Computed values

Task: estimate the HSE result for NbPd2 (Immm) (uniaxial strain ε = +1% along [100]).
Answer: atomic volume 15.5 Å3/atom

Task: estimate the r²SCAN result for LuTaO4 (I41/a).
Answer: orientationally averaged effective hole mass (harmonic average) 2.018 m_0

Q: What does GGA-PBEsol give for CrIr2Ge (Fm-3m)?
A: The total magnetic moment per atom is 1.00 μB/atom.

Q: What does PET-MAD-S 1.6 (machine-learned potential) give for BaPd2Sb2 (I4/mmm) (+1.2% uniaxial strain along [100])?
A: The atomic volume is 25.0 Å3/atom.

Q: What does HSE give for a two-dimensional crystal of GeBiSbTe4 (ε_biax = +1.2% in plane)?
A: The ⟨d_NN⟩ is 2.939 Å, the thickness between the outermost atoms is 11.12 Å, the shortest bond length from Bi to its first coordination sphere is 3.090 Å and the distance from Bi to its farthest first-shell neighbor is 3.185 Å.

Task: estimate the GGA-PBEsol result for Ti5Ta (P-62m) (uniaxial strain ε = +1.2% along [0001]).
Answer: atomic volume 16.9 Å3/atom

Task: estimate the BEEF-vdW result for Mn2IrCo2PdGa2 (Fmm2).
Answer: near-Fermi-level density of states (DOS, window half-width ≈ 0.4 eV) 0.479 states/eV per atom, spin polarization near the Fermi level 23.84 % and highest spin magnetic moment among all atomic sites 3.496 Bohr magnetons

Task: estimate the GGA-PBEsol result for hexagonal-diamond Ge (biaxially strained by +1.5% in the (11-20) plane).
Answer: strain energy per atom 4.709 meV/atom and average in-plane stress (tensile positive) 2.326 GPa

Q: What does GGA-PBEsol give for Na2LiPSe4 (I-4) (remark: without LO-TO splitting)?
A: The highest-frequency Γ mode without LO–TO splitting is 416 cm-1.

Task: estimate the r2SCAN-L result for Ba3Ta2CrO9 (P-3m1) (uniaxial strain ε = +2% along [0001]).
Answer: total magnetic moment per atom 0.13 μB/atom

Q: What does BEEF-vdW give for SnPtSSe3 (Pm)?
A: The G_VRH is 13.66 GPa, the E_VRH is 33.50 GPa and the Voigt-Reuss-Hill Poisson ratio ν_VRH is 0.226.

Q: What does r²SCAN give for Cr3C2 (Cmcm) (uniaxial strain ε = -1.2% along [010])?
A: The near-Fermi-level density of states (DOS, window half-width ≈ 0.2 eV) is 0.707 states/eV per atom, the strain energy per atom is 1.712 meV/atom and the uniaxial stress (+ tensile, − compressive) is -4.957 GPa.

Task: estimate the DFT-LDA result for Ti6C5S (C2/m).
Answer: near-Fermi-level density of states (DOS, window half-width ≈ 0.4 eV) 0.313 states/eV per atom

Q: What does HSE06+D3 give for CdI2-type HfSe2?
A: The computed minimum direct energy gap is 2.235 eV and the orientationally averaged effective hole mass (harmonic average) is 0.262 m_0.
Experimentally, it has a smallest direct gap of 2.02 eV (1T, reflectivity).

Q: What does GGA-PBEsol give for SrHfTeO6 (P312)?
A: The G_VRH is 44.24 GPa, the E_VRH is 114.8 GPa, the elastic stiffness coefficient c11 is 217.8 GPa, the elastic stiffness coefficient c12 is 109.8 GPa and the elastic stiffness coefficient c13 is 52.01 GPa.

Task: estimate the EAM (force field) result for Ti2PtAl3 (P63/mmc) (+1% biaxial strain in the (0001) plane).
Answer: strain energy per atom 0.948 meV/atom and average in-plane stress (tensile positive) 0.889 GPa